DFT results

1. Rb2Ag2SeTe in P-6m2, -3% biaxial strain in the (10-10) plane: HSE06 calculated min. direct gap 0.624 eV, strain energy 9.186 meV per atom, average in-plane normal stress (+ tensile, − compressive) -1.567 GPa
2. tetragonal CdZnGeSe4 in I-4: DD-RSH-CAM calculated min. direct gap 2.145 eV
3. BaCdOPo in P63mc: DD-r2SCANH calculated min. direct gap 1.940 eV
4. InGa2AlAs4 in I-4: r2SCAN0 calculated min. direct gap 2.280 eV
5. trigonal Pb3Se2Te in P-3m1: B3LYP+SOC calculated min. direct gap 0.537 eV
6. cubic HfAuIn in F-43m, (001) biaxial strain, ε = -1%: HSE06 calculated min. direct gap 1.127 eV
7. orthorhombic zinc germanate (Zn2GeO4) in Imma, lattice parameters set to Zn2SiO4 values: HSE06 calculated min. direct gap 3.336 eV [expt.: unstrained Zn2GeO4 (R-3): band gap = 4.68 eV]
8. monoclinic InSiTe2S in C2, under an applied pressure of 0.5 GPa: HSE06+D3(BJ) calculated min. direct gap 1.490 eV
9. hexagonal RbNbS2 in P-6m2: MGGAC calculated min. direct gap 1.256 eV
10. PbF4 in I4/mmm: r²SCAN calculated min. direct gap 2.636 eV
11. trigonal NaLi2LaP2 in P-3m1: HSE06 calculated min. direct gap 1.722 eV, harmonic mean of the directional hole effective masses 0.412 m₀
12. InGaN2 in I-42d, -1% biaxial strain in the (001) plane: r²SCAN calculated min. direct gap 0.820 eV [expt.: In0.5Ga0.5N (alloy, wurtzite, P63mc): band gap = 1.75 eV (film, 295 K, optical absorption)]
13. SrMg2TeO6 in R-3, at 10 GPa: HSE06 calculated min. direct gap 5.948 eV
14. Rb2MgCdF6 in Fm-3m: mBEEF calculated min. direct gap 6.094 eV
15. Pb5SnS5Te in P3m1: M06-SX calculated min. direct gap 0.936 eV
16. rhombohedral magnesium metasilicate (MgSiO3) in R3c, under an applied pressure of 3 GPa: HSE06 calculated min. direct gap 7.805 eV [expt.: MgSiO3 (enstatite, Pbca) at ambient pressure: band gap = 8.8 eV (300 K, normal-incidence specular reflectance)]